Computed values

DFT (LDA) predicts that V3WSi8 (Immm) (remark: doubtful: it includes the strain energy of another functional's geometry) has an enthalpy of formation of -0.51 eV atom⁻¹.

GFN1-xTB (tight binding) gives tetragonal In2PAs (I-42d, no. 122) (uniaxially strained by +0.5% along [001]) a volume of 27.3 Å³/atom.

DFT-r2SCAN predicts that cubic BaZrO3 (Pm-3m) (started as R3m) has a static dielectric constant κ of 53.8. In experiments on it, the static permittivity is 43 (cubic perovskite).

DFT-r2SCAN predicts that cubic TaN (remark: doubtful) has an electronic density of states near the Fermi level (within about 0.2 eV) of 0.365 states/eV per atom.

DFT-PBEsol gives rhombohedral NbVCSi (R3m, no. 160) an enthalpy of formation of -0.47 eV atom⁻¹.

PET-OMat-S (machine-learned potential) gives monoclinic Au3Al2GaS6 (Cm, no. 8) a volume of 23.3 Å³/atom.

DFT-r2SCAN predicts that a two-dimensional structure of GaS has an electron affinity of 3.70 eV.

DFT-PBE predicts that tetragonal Ga2AlNAs2 (I-4m2, no. 119) has a bulk elastic modulus of 81 GPa.

DFT-PBE predicts that trigonal YLuO3 (P3m1, no. 156) (+1.5% biaxial strain parallel to (0001)) has a volume of 13.6 Å³/atom.

DFT-PBEsol predicts that tetragonal CoCuMo2 (P4/mmm, no. 123) has an enthalpy of formation of 0.15 eV atom⁻¹.

PET-OMAD-S (machine-learned potential) predicts that orthorhombic Pb4SiGe5 (Imm2, no. 44) has a GH of 16.13 GPa, a modulus of elasticity (Hill average) of 43.20 GPa, a ν_VRH of 0.339, a polycrystalline longitudinal elastic wave velocity vl of 3.094 km s⁻¹, a polycrystalline transverse sound velocity of 1.527 km s⁻¹ and a Debye temperature (elastic) of 165.6 K.

HSE06@PBE predicts that orthorhombic SiZr2GeO8 (Pmm2, no. 25) (under 1 GPa) has a calculated bandgap energy of 3.13 eV.

HSE06@PBE gives tetragonal PtS (P4_2/mmc, no. 131) (+5.4% shear deformation between [110] and [001]) a calculated lowest direct bandgap of 1.561 eV. As measured, unstrained PtS (P42/mmc) has a band gap of 1.4 eV (powder, diffuse reflectance).

DFT-r2SCAN gives trigonal In2PSb (P3m1, no. 156) an enthalpy of formation of -0.24 eV atom⁻¹.

WC gives Cu3Au-type TiZn3 a calculated bandgap energy of 0.00 eV.

DFT-PBE gives Ca2TiSnO6 (P4/mmm) (at 6 GPa) an average electron effective mass of 0.63 m_0.

DFT-r2SCAN predicts that Al3PAsSb (Imm2) has a GH of 41.88 GPa, a modulus of elasticity (Hill average) of 105.3 GPa, a ν_VRH of 0.257, a calculated Vickers hardness (empirical relation) of 6.324 GPa and a polycrystalline longitudinal elastic wave velocity vl of 6.009 km s⁻¹.

DFT-PBE gives monoclinic PdP2 (C2/c, no. 15) (+1% biaxial strain parallel to (001)) a hole conductivity effective mass (directional harmonic mean) of 0.798 m_0.

PET-OMat-S+D3(BJ) (machine-learned potential) gives beta-BiI a volume of 39.3 Å³/atom. In the lab, BiI (C2/m) shows a volume of 39.78 Å³/atom (diffraction).

vdW-DF-cx gives rhombohedral Mg2PBr (R3m, no. 160) (remark: without LO-TO splitting) a highest phonon wavenumber at q = 0 (without LO–TO splitting) of 392 cm⁻¹.

SevenNet-0 (machine-learned potential) predicts that rocksalt CrN (Fm-3m, no. 225) (uniaxially strained by -1% along [111]) (remark: not the ground state) has a volume of 9.0 Å³/atom. Experiment gives unstrained CrN (Fm-3m) a volume of 8.92 Å³/atom (diffraction).

DFT-r2SCAN predicts that trigonal Ca2Mg4AsBi3 (P3m1, no. 156) has a volume of 28.3 Å³/atom.

PET-OMAD-S (machine-learned potential) gives alpha-AgSbS2 (C2/c) a volume of 22.1 Å³/atom. When AgSbS2 (C2/c) is measured, the volume is 23.17 Å³/atom (diffraction).

GLLB-SC gives monoclinic Cd5HgS6 (Cm, no. 8) a hole conductivity effective mass (directional harmonic mean) of 0.337 m_0.

optB88-vdW gives shandite Co3Sn2S2 (+4.5% biaxial strain parallel to (10-10)) a maximum local spin moment of 0.412 Bohr magnetons. In experiments on Co3Sn2S2 (R-3m), the ordered moment is 0.28 μB (for Co, roughly, at 8 K, by neutron diffraction, on co-aligned single crystals).

DFT-PBE predicts that MgInAlO4 (R3m) (at 1.5 GPa) (remark: without LO-TO splitting) has a highest phonon wavenumber at q = 0 (without LO–TO splitting) of 695 cm⁻¹.

DFT-PBEsol predicts that monoclinic AuNi2SbO4 (P2/m, no. 10) has a mean distance between the nickel site and the 4 closest atoms of 1.892 angstrom.

DFT-r2SCAN predicts that rhombohedral Hf3Zr3AlGe (R-3, no. 148) has a D_calc of 9.198 g/cm^3, a ⟨dNN⟩ of 2.801 angstrom, a unit cell dimension a of 7.741 angstrom, a c-axis length of 18.97 angstrom and a mean distance between the germanium site and the 12 closest atoms of 3.061 angstrom.

DFT-PBE predicts that L12 PtNi3 (under 8 GPa) has a volume of 11.8 Å³/atom.

DFT-r2SCAN gives iridarsenite (IrAs2) a D_calc of 10.71 g/cm^3, a ⟨dNN⟩ of 2.444 angstrom, a unit cell dimension a of 6.093 angstrom, a unit-cell parameter b of 6.100 angstrom, a c-axis length of 6.193 angstrom and an angle between the a and c axes of the conventional cell of 112.9 °. In experiments on IrAs2 (P21/c), the density is 10.83 g/cm³ (arsenopyrite, 298 K) and a = 6.055, b = 6.072, c = 6.159 Å (powder, on the paper's own axes).

PW91 gives MgSn2O5 (Cmcm) an enthalpy of formation of -1.81 eV atom⁻¹.

DFT-PBE predicts that orthorhombic Co3Ni2Si10 (Immm, no. 71) (-2% biaxial strain parallel to (100)) (remark: doubtful: the k-mesh, or the interpolation on it, may be too coarse) has an electronic density of states near the Fermi level (within about 0.4 eV) of 0.213 states/eV per atom.